DFT results

When Se substituting for N (site 1 of 2) in Hf3CN2 (P6322) (25% Se) is calculated with DFT-r2SCAN, the lattice constant a is 5.654 Å, the lattice constant c is 5.668 Å, the mean distance from the doped site to its 6 nearest neighbours is 2.530 Å and the change in volume per atom is 10.54 %. When chlorine at the oxygen position (next to 2 Zr) in Ba2ZrTiO6 (P4mm, #99) (1 in every 24 substituted) is calculated with PW91 (remark: doubtful: it includes the strain energy of another functional's geometry), the substitution energy is 4.46 eV. When TeMoO6 (P4mm, #99) is calculated with DFT-PBEsol, the volume is 13.7 Å³ per atom. We ran DFT-PBE on a neutral scandium vacancy in ordered Sc0.5Al0.5N (R-3m, #166) (+2% equibiaxial strain in (0001) ∥ cubic {111}, supercell size: 32 atoms, pure elemental reservoirs) (remark: doubtful: it includes the strain energy of another functional's geometry) and found that its defect formation energy is 8.74 eV. We ran MACE-MPA-0 (machine-learned potential) on the (100) surface of Co2NiSi6 (I4/mmm) (3.8 Å film) and found that its surface energy is 1.51 J/m². When trigonal barium silicide(11-20) surface (4.0 Å thin film) is calculated with DFT-PBEsol, the surface energy is 0.71 J/m². In the lab, InAs (F-43m) shows a surface energy of 0.43 J/m² (single crystal, (110) face, indentation). We ran DFT-PBE on a (001)-oriented surface of InAs (indium monoarsenide) (Pa-3, #205) (7.5 Å thin film) (remark: doubtful: the cells may differ in a second way, such as a distortion that only some of them made, so their differences needn't come from the stated change) and found that its surface energy is 0.19 J/m². When ScNbC2(10-10) surface (R-3m, #166) (5.5 Å thin film) is calculated with DFT-PBEsol, the work function is 3.90 eV. We ran DFT-PBEsol on Zn2AsI(11-20) surface (P3m1, #156) (8.3 Å thin film) and found that its mean distance to the nearest neighbour is 2.442 Å, its distance between the film's outermost nuclei is 7.005 Å and its shortest distance between two atoms is 2.326 Å. We ran DFT-PBE on Ti2N2O(010) surface (Cmc21, #36) (12.1 Å thin film) and found that its ionization potential is 4.64 eV. We ran BLYP+D3(BJ) on Ga3As2Sb(010) surface (Imm2, #44) (6.2 Å thin film) and found that its work function is 4.20 eV. We ran DFT-r2SCAN on AgCu5Sn2 (Pmm2, #25) and found that its lattice constant a is 4.320 Å, its lattice constant b is 5.751 Å and its lattice constant c is 4.801 Å. When ordered Sb2Se1.5Te1.5 (P-1, #2) is calculated with PBE+D3(BJ), the lattice constant a is 4.146 Å, the lattice constant b is 7.134 Å and the lattice constant c is 10.17 Å. When Ta3B2 (P4/mbm) is measured, a = 6.184, c = 3.286 Å (tetragonal, U3Si2 type) and the density is 14.92 g/cm³ (tetragonal, theoretical density from lattice). We ran DFT-PBE on Ta3B2 (P4/mbm, #127) and found that its lattice constant a is 6.206 Å, its lattice constant c is 3.299 Å, its density is 14.75 g/cm³, its mean distance to the nearest neighbour is 2.248 Å and its shortest distance between two atoms is 1.901 Å. Experimentally, ZrO2 (monoclinic, P21/c) has a mean surface energy of 2.9 J/m² (surface enthalpy, hydrated surface, averaged over facets, calorimetry on nanoparticles). When a (100)-oriented surface of ZrO2 (zirconium(IV) oxide) (Pca21, #29) (7.9 Å thin film) is calculated with DFT (LDA) (remark: doubtful: it includes the strain energy of another functional's geometry), the surface energy is 1.64 J/m². When NiMn (R-3m, #166) is calculated with DFT-PBEsol (remark: doubtful), the density of states within about 0.2 eV of the Fermi level is 1.649 states/eV per atom and the mean Fermi velocity is 2.811 10⁵ m/s. In the lab, GaSb (F-43m) shows a bulk modulus of 56.4 GPa. When zinc-blende GaSb (F-43m) is calculated with PBE+D3, the bulk modulus is 48 GPa. We ran DFT (LDA) on IrSbTe(010) surface (Pca21, #29) (12.8 Å thin film) and found that its electron affinity is 4.82 eV. We ran DFT-PBEsol on a (001)-oriented surface of clinocervantite (antimony dioxide) (6.5 Å thin film) and found that its work function is 5.16 eV. Experimentally, InP (F-43m) has an ionisation energy of 5.85 eV. When the (10-10) surface of wurtzite InP (P63mc) (3.6 Å film) is calculated with DFT-PBEsol, the ionization potential is 5.33 eV. When trigonal diyttrium dioxide sulfide is calculated with HSE06@PBE, the calculated smallest direct gap is 4.387 eV. When a slab cut parallel to the (001) plane of RbF (rubidium fluoride) (approximately 11 Å thick, with K on the outermost Rb sites) is calculated with DFT (LDA), the ionization potential is 6.48 eV. We ran MACE-MPA-0 (machine-learned potential) on molybdenum at the silicon position (site 2 of 5) in SiC (carborundum) (P3m1, #156) (1 in every 20 substituted) and found that its substitution energy is 3.30 eV. We ran DFT-r2SCAN on a neutral Li interstitial in SnSi4C5 (R3m) (30-atom cell, from the pure elements) (remark: doubtful: it includes the strain energy of another functional's geometry) and found that its defect formation energy is 2.13 eV. We ran DFT-PBEsol on GaAl2PSbAs (P1) and found that its energy of mixing from GaAl2PAs2 and GaAl2PSb2 in the Cm structure is 9.056 meV/atom. We ran PBE+D3(BJ) on germanium at the gallium position (site 4 of 4) in ordered GaTe0.5Se0.5 (P3m1, #156) (1 in every 16 substituted) (remark: doubtful: the moment doesn't fit the electron count, so bands are partly filled on this k-mesh) and found that its net spin moment of the cell is 0.667 μB and its largest spin moment on one atom is 0.061 μB. In the lab, MgAg (Pm-3m) shows a formation enthalpy of -36.9 kJ/mol, or -0.191 eV per atom (at 273 K, by solution calorimetry). We ran DFT-PBE on MgAg (Pm-3m) (remark: doubtful: it includes the strain energy of another functional's geometry) and found that its energy of formation is -0.23 eV per atom. When a 2D slab of ordered In0.5Ga0.5S (R3m, #160) (N = 3 layers) is calculated with HSE06@PBE (remark: doubtful), the electron affinity is 4.75 eV. We ran AM05 on YScCu2 (P4/mmm) and found that its bulk modulus is 89 GPa. We ran SevenNet-0 (machine-learned potential) on Cr3Fe4(100) surface (C2/m, #12) (12.4 Å thin film) and found that its surface energy is 2.41 J/m². We ran DFT-PBEsol on IrCoGe2 (P21, #4) and found that its shortest distance between two atoms is 2.362 Å. When GaAl3P3As (Cm) is calculated with DFT-PBE, the calculated band gap is 1.40 eV.